WC run on (10-10)-oriented hexagonal close-packed Ir surface, film 14.1 angstroms in thickness (remark: doubtful: it includes the strain energy of another functional's geometry) finished: γ_surf = 2.62 J/m^2
GGA-PBEsol run on (11-20)-oriented PdCoO₂ delafossite surface, film 5.6 angstroms in thickness finished: γ_surf = 1.74 J/m^2
GGA-PBEsol run on (11-20)-oriented hexagonal close-packed Rh surface, film 8.2 angstroms in thickness (remark: doubtful: it includes the strain energy of another functional's geometry) finished: γ_surf = 2.72 J/m^2
PW91 run on Tl₂VCS (space group P-6m2, hexagonal) finished: theoretical band gap = 0.00 eV
GGA-PBEsol run on IrO₂ (space group P4₂/mnm, tetragonal), substitutional Rh on the Ir site, 1 out of 8 (remark: doubtful) finished: substitutional energy = -0.31 eV
optB88-vdW run on (010)-oriented RbRu₂Ge₂ surface (space group Fddd, orthorhombic), film 8.0 angstroms in thickness finished: work function = 3.32 eV
rVV10 run on Ge₂SSe (space group P2₁/m, monoclinic), substitutional Sb on the Ge site (next to 2 S and 1 Se), 1 out of 16 finished: length of lattice vector a = 4.526 angstrom, b-axis length = 3.808 angstrom, unit cell dimension c = 11.04 angstrom, mean dopant–neighbour distance over the 3 closest atoms = 2.647 angstrom, per-atom volume change ΔV/V0 = 0.675 %
r²SCAN run on brucite-type CdH₂O₂, 2D form, layer number N = 1 finished: electron affinity (EA) = 1.75 eV
rev-vdW-DF2 run on Hf3SSe5 (space group R3) finished: electron band mass = 0.44 m_e
GGA-PBEsol run on rock-salt TiC (space group Fm-3m), (001) surface, 12.9 Å film finished: work function = 4.62 eV; vs measured: work function = 3.8 eV ((001) face, experiment quoted from Oshima et al.)
PBE+D3(BJ) run on trigonal Te, substitutional As atom, biaxial ε∥ = +1.2% on (0001), doping level 1/27 finished: length of lattice vector a = 4.367 angstrom, unit cell dimension c = 5.825 angstrom, mean dopant–neighbour distance over the 2 closest atoms = 2.708 angstrom, per-atom volume change ΔV/V0 = -2.046 %
GGA-PBEsol run on Zr₃Cu₄Si₂ (space group P31m, trigonal) finished: length of lattice vector a = 6.287 angstrom, unit cell dimension c = 3.955 angstrom
r²SCAN run on LuTiSi (space group P4/nmm), neutral Si-on-Ti antisite, 24-atom cell finished: near-Fermi-level density of states (DOS, window half-width ≈ 0.4 eV) = 0.742 states/eV per atom
r2SCAN+D3(BJ) run on 2H-SiC, substitutional Bi on the Si site, 1 out of 18 (remark: doubtful) finished: net spin magnetisation per cell = 0.926 μB
PET-OMat-S (machine-learned potential) run on Sn₃GeTeS₃Se₄, 2D form (remark: doubtful: the cell and its end members may not have kept one structure) finished: enthalpy of mixing from the two-dimensional end members Sn₃GeS₄Se₄ and Sn₃GeTe₄Se₄ of the same structure type = -4.509 meV atom⁻¹
GGA-PBE run on (001)-oriented rock-salt CsCl surface (space group Fm-3m, cubic), film 3.4 angstroms in thickness finished: γ_surf = 0.10 J/m^2
GGA-PBE run on K₂TaAsO₆ (space group Fm-3m, cubic) finished: Hill shear modulus = 129.0 GPa, E_VRH = 310.1 GPa
MACE-MPA-0 (machine-learned potential) run on (110)-oriented PdNiSi₂ surface (space group Pmm2, orthorhombic), film 4.6 angstroms in thickness finished: γ_surf = 0.81 J/m^2
PBE+D3(BJ) run on Sb2Te3 (space group R-3m), sheet, 3 layers finished: cleaving energy = 0.50 J/m^2
PBE0@PBE run on Ge₃Si₅ (space group Cmm2, orthorhombic) finished: theoretical widest DOS gap near the Fermi level EF = 1.485 eV, theoretical highest occupied to lowest unoccupied eigenvalue gap = 1.485 eV
GGA-PBEsol run on ZrTiSiGe (space group P21/m) finished: shortest interatomic distance d_min = 2.404 angstrom
PBE+D3(BJ) run on GaAlN2 (space group P3m1), (11-20) surface, 9.4 Å film (remark: doubtful: it includes the strain energy of another functional's geometry) finished: γ_surf = 2.41 J/m^2
LAK run on (010)-oriented marcasite-type OsP₂ surface, film 5.9 angstroms in thickness (remark: doubtful: it includes the strain energy of another functional's geometry) finished: γ_surf = 1.62 J/m^2
DFT-LDA run on YScAl₂N₄ (space group Pmm2, orthorhombic) finished: harmonic average of the effective mass of holes over crystal directions = 0.429 m_e